formula  space group  case  functional  volume [Å³ per atom]  experiment
scheelite-type CaMoO4  I41/a  -  GGA-PBEsol  12.8  volume = 12.99 Å³/atom (298 K, diffraction)
GeW  P4/nmm  -  PET-MAD-S 1.6 (machine-learned potential)  15.1  -
chromium(III) nitride  P-62m  -  SevenNet-0 (machine-learned potential)  9.1  CrN (Fm-3m): volume = 8.92 Å³/atom (diffraction)
Ga<sub>2</sub>PSb  R3m  -  GGA-PBEsol  24.2  -
cubic Na3Sb  Fm-3m  -1% uniaxial strain along [001]  r2SCAN meta-GGA  25.8  unstrained Na3Sb (P63/mmc): volume = 29.48 Å³/atom (diffraction)
AlCa<sub>4</sub>Ga<sub>3</sub>O<sub>10</sub>  Fmm2  -  GGA-PBEsol  12.0  -
Heusler Co<sub>2</sub>GaMn  -  +2% biaxial strain parallel to (111)  GGA-PBEsol  11.5  -
GaISe  C2/m  -  r²SCAN+D3(BJ)  31.9  -
Hg<sub>3</sub>MoN<sub>4</sub>  Pmn2<sub>1</sub>  -  GGA-PBEsol  15.5  -
Ba4Ag3AuSb4  C2  -  PET-MAD-S 1.6 (machine-learned potential)  31.9  -
NNi<sub>6</sub>Zn<sub>2</sub>  Fm-3m  -  r²SCAN+rVV10  10.4  -
GePt<sub>4</sub>Si<sub>3</sub>Ti<sub>4</sub>  P-43m  -  PET-OMAD-S (machine-learned potential)  16.8  -
Ba<sub>4</sub>O<sub>3</sub>  P-43m  -  GGA-PBEsol  30.6  -
Ru<sub>2</sub>VZn  P4/mmm  -  r2SCAN meta-GGA  13.3  -
As<sub>4</sub>GaIn<sub>3</sub>  P-4m2  -  HSE06 hybrid DFT  27.0  -
Na<sub>2</sub>O<sub>6</sub>SnTe  R3  -  r2SCAN meta-GGA  13.0  Na2O6SnTe (P21/c): volume = 11.35 Å³/atom (diffraction)
Ca<sub>2</sub>N<sub>4</sub>SnZr  P2/m  pressurized to 2 GPa  HSE12s  12.9  -
LiAgS  Pmn21  -  r2SCAN meta-GGA  17.8  -
C49 hafnium disilicide  -  -  r2SCAN meta-GGA  16.2  volume = 16.23 Å³/atom (diffraction)
GeHfZr  P4/nmm  -  GGA-PBEsol  19.2  -
InOSn<sub>3</sub>  Pm-3m  +2% biaxial strain parallel to (001)  r2SCAN meta-GGA  23.6  -
trilithium niobate  I4/mmm  +0.75% biaxial strain parallel to (110)  GGA-PBEsol  9.0  unstrained Li3NbO4 (C2/m): volume = 9.48 Å³/atom (300 K, diffraction)
Zn2SnO4  Imma  -  r2SCAN meta-GGA  11.7  -
SrSn2  P-3m1  -  DFT-LDA  30.8  -
Nb<sub>4</sub>Rh<sub>4</sub>SbSn<sub>3</sub>  P-43m  +0.5% biaxial strain parallel to (111)  PET-OMat-S (machine-learned potential)  20.0  -
Sc2SeI4  I4/mmm  -  GGA-PBEsol  28.5  -
BrCaCl<sub>5</sub>Mn  P1  -  rVV10  26.4  -
Hf<sub>2</sub>NSi  P6<sub>3</sub>/mmc  -  MS2  14.5  -
AgCa<sub>2</sub>Ir<sub>2</sub>  Immm  -  SCAN+rVV10  20.8  -
Ag<sub>4</sub>Al<sub>2</sub>GdY<sub>5</sub>  I4/mmm  -  GGA-PBEsol  23.0  -
Ta<sub>4</sub>Ti  R-3m  -3.6% biaxial strain parallel to (0001)  r2SCAN meta-GGA  17.2  -
Cd<sub>2</sub>O<sub>4</sub>Pt  Pbam  -  r2SCAN meta-GGA  12.2  -